DFT results

La6IrCoPt2 in R3, Sr substituting for La (site 2 of 2), 1 in 24; vdW-DF2; electronic DOS in a window of about ±0.4 eV centered on the Fermi energy: 0.801 states/eV per atom
Sr2Pd4Sn3As in P-4m2, neutral Sn-on-Pd antisite (Sn_{Pd}) (site 1 of 3), supercell of 30 atoms; GGA-PBEsol; electronic DOS in a window of about ±0.4 eV centered on the Fermi energy: 0.478 states/eV per atom
YRuO3 in Pnma; GGA-PBEsol; electronic DOS in a window of about ±0.4 eV centered on the Fermi energy: 0.576 states/eV per atom; spin polarization near the Fermi level: -31.01 %; largest atomic spin magnetic moment: 0.586 Bohr magnetons; vs experimental value: ordered moment 0.33 μB (for Ru, 1.7 K, neutron powder diffraction)
Ta3Co4Ge2Si2 in Immm; N12; electronic DOS in a window of about ±0.4 eV centered on the Fermi energy: 0.554 states/eV per atom
WRhPtNi in I-4m2, neutral Ni-on-W antisite (Ni_{W}), supercell of 32 atoms; MS-B86bl; electronic DOS in a window of about ±0.4 eV centered on the Fermi energy: 0.832 states/eV per atom
La2Au3AgAl4 in C222; HSE06 hybrid DFT; electronic DOS in a window of about ±0.4 eV centered on the Fermi energy: 0.433 states/eV per atom
La8Ge5Bi in I-4, neutral La vacancy (V_{La}) (10-fold site), supercell of 28 atoms; TASK (remark: doubtful: the average over energy may be far from the value at the Fermi level itself, and can even change the other way); electronic DOS in a window of about ±0.4 eV centered on the Fermi energy: 0.391 states/eV per atom
BaMgAgGa in R3m, neutral Ag vacancy (V_{Ag}), supercell of 32 atoms; r2SCAN meta-GGA; electronic DOS in a window of about ±0.4 eV centered on the Fermi energy: 0.582 states/eV per atom
Mg2RuCoSb2 in C2/c; BEEF-vdW; electronic DOS in a window of about ±0.4 eV centered on the Fermi energy: 0.566 states/eV per atom; spin polarization near the Fermi level: 1.74 %; largest atomic spin magnetic moment: 0.571 Bohr magnetons
Cr4InAlC2 in P-6m2; rMS-RPBEl (remark: doubtful: a missing or small moment may come from starting with too little spin, or none); electronic DOS in a window of about ±0.4 eV centered on the Fermi energy: 0.817 states/eV per atom
NbMo3W2CN5 in Pm; MS-B86bl; electronic DOS in a window of about ±0.4 eV centered on the Fermi energy: 0.415 states/eV per atom
Pt6Cu5Sb in Immm; HSE06 hybrid DFT; electronic DOS in a window of about ±0.4 eV centered on the Fermi energy: 0.290 states/eV per atom
PtSeS in P3m1; rev-vdW-DF2; electronic DOS in a window of about ±0.4 eV centered on the Fermi energy: 0.225 states/eV per atom; mixing energy relative to PtS2 and PtSe2 in the P-3m1 structure: 11.59 meV atom⁻¹
Y8C3NS4 in R-3m; SOGGA; electronic DOS in a window of about ±0.4 eV centered on the Fermi energy: 0.150 states/eV per atom
Hf2Ru6C in Fm-3m, neutral Hf vacancy, 36-atom cell; r2SCAN meta-GGA; electronic DOS in a window of about ±0.4 eV centered on the Fermi energy: 1.006 states/eV per atom
Ge10SiC in Cm; HISS; electronic DOS in a window of about ±0.4 eV centered on the Fermi energy: 0.034 states/eV per atom
Hf5Te4 in I4/m, La substituting for Hf (La_{Hf}) (12-fold site), 1 in every 15 substituted; GGA-PBEsol; electronic DOS in a window of about ±0.4 eV centered on the Fermi energy: 0.591 states/eV per atom
NaCl-type indium monophosphide, Al substituting for In (Al_{In}), 1 in every 16 substituted; optB88-vdW; electronic DOS in a window of about ±0.4 eV centered on the Fermi energy: 0.515 states/eV per atom
In4NP2As in Pmm2, Ge substituting for P (Ge_{P}), 1 in every 8 substituted; HSE06 hybrid DFT; electronic DOS in a window of about ±0.4 eV centered on the Fermi energy: 0.129 states/eV per atom
Fe3Co4NiB4 in Cmm2, neutral Ni-on-Co antisite (next to 4 B, 3 Co, 5 Fe and 3 Ni), 36-atom cell; HSEsol; electronic DOS in a window of about ±0.4 eV centered on the Fermi energy: 0.234 states/eV per atom; spin polarization near the Fermi level: -3.19 %; net spin magnetic moment per cell: 42.3 Bohr magnetons; largest atomic spin magnetic moment: 2.956 Bohr magnetons
AuAgCuIn3 in C2/m; HSE12s; electronic DOS in a window of about ±0.4 eV centered on the Fermi energy: 0.290 states/eV per atom
Sr2CuO2ClBr in I4mm, K substituting for Sr (site 1 of 2), 1 in 10; r2SCAN meta-GGA; electronic DOS in a window of about ±0.4 eV centered on the Fermi energy: 0.154 states/eV per atom
TiPt2Cu in I4/mmm, Ta substituting for Ti (Ta_{Ti}), 12.5% Ta doping; r2SCAN meta-GGA; electronic DOS in a window of about ±0.4 eV centered on the Fermi energy: 0.382 states/eV per atom
Ta3Ni in Pm-3n, Au substituting for Ni (Au_{Ni}), 1 in every 8 substituted; GGA-PBEsol; electronic DOS in a window of about ±0.4 eV centered on the Fermi energy: 1.040 states/eV per atom
L12 AuCu3, Sb substituting for Au (Sb_{Au}), 1 in every 8 substituted; GGA-PBEsol; electronic DOS in a window of about ±0.4 eV centered on the Fermi energy: 0.293 states/eV per atom
Ca2Ag3Au5P4 in Pm; GGA-PBEsol; electronic DOS in a window of about ±0.4 eV centered on the Fermi energy: 0.197 states/eV per atom
ZrRuSb in F-43m, Ge substituting for Sb, 1 in 8; GGA-PBEsol; electronic DOS in a window of about ±0.4 eV centered on the Fermi energy: 1.119 states/eV per atom
TaNb15 in Cmmm, neutral Nb vacancy (site 3 of 7), 32-atom cell; HSE06 hybrid DFT; electronic DOS in a window of about ±0.4 eV centered on the Fermi energy: 1.139 states/eV per atom
Hf3ZrO in Pm-3m, N substituting for O (N_{O}), 25% N doping; r2SCAN meta-GGA; electronic DOS in a window of about ±0.4 eV centered on the Fermi energy: 0.689 states/eV per atom
A15 triniobium germanide, vanadium substituting for Ge, 1 in every 8 substituted; r2SCAN meta-GGA; electronic DOS in a window of about ±0.4 eV centered on the Fermi energy: 0.951 states/eV per atom
Ti4SnN2O in P-6m2, neutral N interstitial (N_{i}), supercell of 32 atoms; TM; electronic DOS in a window of about ±0.4 eV centered on the Fermi energy: 0.475 states/eV per atom
CsAgCl3 in I4/mmm, neutral Ag vacancy (V_{Ag}) (4-fold site), supercell of 40 atoms; r²SCAN+SOC; electronic DOS in a window of about ±0.4 eV centered on the Fermi energy: 0.272 states/eV per atom